| Formula | Space group | System | Functional | Volume [Å³/atom] | experiment |
|---|---|---|---|---|---|
| Re3N | P-6m2 | - | GGA-PBEsol | 12.1 | - |
| LuPd2Ge2 | I4/mmm | - | GGA-PBEsol | 17.5 | - |
| Ga4AlN4As | I-4m2 | at 5 GPa | DFT-LDA | 12.4 | - |
| HfZrAsN | R3m | - | N12 | 14.9 | - |
| V2WMo | Fm-3m | at 3 GPa | r²SCAN | 14.2 | - |
| cubic cobalt phosphoselenide (CoPSe) | #198 | - | LDA+U | 13.8 | - |
| monoclinic tin monophosphide (SnP) | #8 | - | r²SCAN+rVV10 | 26.6 | - |
| tetragonal lanthanum vanadate (LaVO$_{4}$) | #88 | started as C2/c | r²SCAN | 13.5 | LaVO4 (P21/c): volume 13.91 Å³/atom (diffraction) |